We ran DFT-PBEsol on CaMg2Bi2 [P-3m1, no. 164] and found that its hole mass (harmonic mean over directions) is 0.092 m_e, its shear modulus (Hill average) is 24.00 GPa, its Young's modulus (Hill average) is 59.56 GPa, its elastic constant C11 is 72.72 GPa and its elastic constant C12 is 26.33 GPa. In experiments on it, the hole mass is 0.46 m_e (single crystal, density-of-states mass from room-temperature Seebeck and Hall data).
When 4H-Ag [P63/mmc] (at 2.5 GPa) is calculated with DFT-r2SCAN, the calculated band gap is 0.00 eV. When Ag (phase not stated) at ambient pressure is measured, the band gap is 0 eV (a metal, no gap).
When MgZnO2 [P-6m2, no. 187] is calculated with DFT-PBEsol (remark: without LO-TO splitting), the highest zone-center phonon is 507 cm-1.
We ran DFT-PBEsol on TiRu2Al [P4/mmm, no. 123] and found that its resistivity from phonons at 300 K (in the basal plane) is 12.84 μΩ cm, its resistivity from phonons at 300 K (along c) is 7.875 μΩ cm, its electron-phonon coupling constant λ is 0.287 and its electrons' mean free path at 300 K is 10.42 nm.
When rocksalt niobium carbide (+1.6% isotropic strain within the (111) plane) is calculated with DFT-r2SCAN, the density of states within about 0.2 eV of the Fermi level is 0.360 states/eV per atom, the mean Fermi velocity is 8.228 10⁵ m/s, the Drude plasma energy (mean over directions) is 7.547 eV, the Drude plasma energy (in the basal plane) is 7.484 eV, the Drude plasma energy (along c) is 7.672 eV and the resistivity times mean free path, ρλ (mean over directions) is 7.215 10⁻¹⁶ Ω m².
When TiNi2Pt [Fm-3m] is calculated with DFT (LDA), the volume is 12.4 Å³/atom.
When cubic boron phosphide (under 5 GPa pressure) is calculated with PBEsol on HSE06 bands+SOC, the electron mobility at 300 K (mean over directions) is 1335 cm²/(V s) and the hole mobility at 300 K (mean over directions) is 988.5 cm²/(V s). In the lab, BP (F-43m) at ambient pressure shows an electron mobility of 120 cm²/(V s) (300 K, drift mobility, purest material). In the lab, BP (sphalerite, F-43m) at ambient pressure shows a hole mobility of 70 cm²/(V s) (300 K, low-temperature form).
When 2H-zinc sulfide (uniaxially strained by +2.4% along [0001]) is calculated with DFT-PBEsol, the shear modulus (Hill average) is 34.26 GPa, the Young's modulus (Hill average) is 89.13 GPa, the elastic constant C11 is 124.2 GPa, the elastic constant C12 is 56.73 GPa and the elastic constant C13 is 40.60 GPa. In experiments on unstrained ZnS (P63mc), the shear modulus is 33.3 GPa (single crystal), the Young's modulus is 87.3 GPa (single crystal), the C12 is 66.3 GPa and the C13 is 46 GPa (single crystal, ultrasonic). In experiments on unstrained ZnS (wurtzite (2H), P63mc), the C11 is 124 GPa (single crystal, 298 K).
When Cr3Si-type trimolybdenum silicide is calculated with LAK (remark: doubtful), the density of states within about 0.2 eV of the Fermi level is 0.430 states/eV per atom.
When β-lithium nitride (uniaxially strained by +3% along [1-100]) is calculated with GW (G₀W₀@PBE), the calculated band gap is 2.11 eV. Experimentally, unstrained Li3N (P6/mmm) has a band gap of 2.2 eV (300 K).
We ran SevenNet-0 (machine-learned potential) on AuInSn [P4/nmm] and found that its formation energy is -0.22 eV/atom.
We ran DFT-r2SCAN on VMoC [I-4m2] (remark: doubtful) and found that its Drude plasma energy (along c) is 2.070 eV.
We ran DFT-r2SCAN on Zr3Hf [Pm-3m] and found that its formation energy is 0.06 eV/atom.
When HgZnSSe [P3m1, no. 156] is calculated with DFT-PBEsol, the bulk modulus is 59 GPa.
When TaNbN2 [P-6m2, no. 187] is calculated with DFT-PBEsol, the volume is 10.6 Å³/atom.
When SrCd3O4 [Pm-3m, no. 221] is calculated with PET-OMAD-S (machine-learned potential), the bulk modulus is 124 GPa.
When zincblende boron arsenide is calculated with DFT-PBEsol, the hole mass (harmonic mean over directions) is 0.233 m_e.
We ran DFT-PBEsol on lithium cyanamide [I4/mmm, no. 139] and found that its lattice constant a is 3.658 Å, its lattice constant c is 8.694 Å, its density is 1.539 g/cm³, its mean distance to the nearest neighbour is 1.563 Å, its shortest distance from N to its first shell of neighbours is 1.235 Å and its longest distance from N to its first shell of neighbours is 1.235 Å. In experiments on it, a = 3.69, c = 8.67 Å (tetragonal) and the density is 1.51 g/cm³ (tetragonal).
When ZrTiN2 [R-3m, no. 166] is calculated with DFT-PBEsol (remark: without LO-TO splitting), the highest zone-center phonon is 552 cm-1.
We ran DFT-PBE on cubic perovskite CsHgF3 [Pm-3m, no. 221] (under 2.5 GPa pressure) and found that its hole mass (harmonic mean over directions) is 0.816 m_e.
When alpha-tin [Fd-3m, no. 227] (uniaxially strained by -2.4% along [110]) is calculated with DFT-PBEsol, the volume is 34.4 Å³/atom. In the lab, unstrained Sn (Fd-3m) shows a volume of 34.19 Å³/atom (diffraction).
When zincblende beryllium selenide [F-43m, no. 216] (uniaxially strained by +1.2% along [110]) is calculated with DFT-PBEsol, the density is 4.302 g/cm³, the mean distance to the nearest neighbour is 2.221 Å, the shortest distance from Se to its first shell of neighbours is 2.221 Å, the longest distance from Se to its first shell of neighbours is 2.231 Å and the mean transverse strain is -0.258 %. Experiment gives unstrained BeSe (sphalerite, F-43m) a density of 4.315 g/cm³.
When NaCl-type strontium sulfide (uniaxially strained by -1.2% along [111]) is calculated with DFT-PBEsol, the electron effective mass is 0.39 m_e.
When SrCu2Ge2 [I4/mmm, no. 139] is calculated with DFT (LDA), the calculated band gap is 0.00 eV.